Q: What does r2SCAN+U give for HfV3O9 in Cc?
A: The volume is 16.8 Å³/atom.

Q: What does r2SCAN give for Ir4Cu2Ga9 in P31m, No. 157 (ISPIN = 1)?
A: The volume is 15.6 Å³/atom.

Q: What does r2SCAN give for Pt3Ag3Ga in P-6m2?
A: The volume is 16.9 Å³/atom.

Q: What does r2SCAN+U give for AlIrV2O8 in C2/m?
A: The volume is 11.6 Å³/atom.

Q: What does r2SCAN give for InPaO4 in P2/c?
A: The volume is 12.8 Å³/atom.

Q: What does r2SCAN give for MgGa3SnP5 in P1?
A: The volume is 22.1 Å³/atom.

Task: estimate the r2SCAN+rVV10 result for Mo3Ir3Pt in P6_3/m, No. 176.
Answer: volume 14.7 Å³/atom

Q: What does r2SCAN+rVV10 give for rock-salt CaSe in Fm-3m?
A: The volume is 25.7 Å³/atom.

Task: estimate the HSE06 result for double perovskite Ba2ZnUO6.
Answer: volume 14.8 Å³/atom

Task: estimate the r2SCAN result for La2AlRhO6 in Pmc2_1, No. 26.
Answer: volume 11.7 Å³/atom

Task: estimate the r2SCAN result for KSbO2 in C2/c, No. 15.
Answer: volume 18.8 Å³/atom

Q: What does r2SCAN give for LaAsP4 in P2_1/m, No. 11?
A: The volume is 23.1 Å³/atom.

Q: What does r2SCAN+U+rVV10 give for CuV2O6 in Pbcn?
A: The volume is 9.9 Å³/atom.

Q: What does HSE06 give for zinc sulfate in I-4, No. 82?
A: The volume is 15.9 Å³/atom.
When ZnSO4 (Pnma) is measured, the volume is 11.48 Å³/atom (diffraction).

Task: estimate the r2SCAN result for Sr3Y68U2Mo11O144 in P-1, No. 2.
Answer: volume 13.6 Å³/atom

Q: What does r2SCAN give for RbPb26Se26F in Fm-3m, No. 225?
A: The volume is 29.4 Å³/atom.

Q: What does r2SCAN+rVV10 give for rubidium lead trichloride in Pnma, No. 62?
A: The volume is 32.4 Å³/atom.

Q: What does r2SCAN give for MgMn2Fe4Sn6 in Cmmm?
A: The volume is 17.7 Å³/atom.

Q: What does r2SCAN give for niobium oxyphosphate in P2_1/c, No. 14?
A: The volume is 14.6 Å³/atom.
As measured, NbO(PO4) (P4/n) has a volume of 11.97 Å³/atom (298 K, diffraction).

Q: What does r2SCAN give for Nb2MoO8 in P1?
A: The volume is 14.1 Å³/atom.

Q: What does r2SCAN+rVV10 give for CsScTe3 in Cmcm, No. 63?
A: The volume is 37.4 Å³/atom.

Q: What does r2SCAN+rVV10 give for Cs2Pd9Pt4Rh2Te30 in Cm?
A: The volume is 26.5 Å³/atom.

Task: estimate the r2SCAN result for Ti23S25 in Pm, No. 6.
Answer: volume 15.3 Å³/atom

Q: What does r2SCAN give for B1 scandium monosulfide?
A: The volume is 17.7 Å³/atom.
Experimentally, it has a volume of 17.23 Å³/atom (diffraction).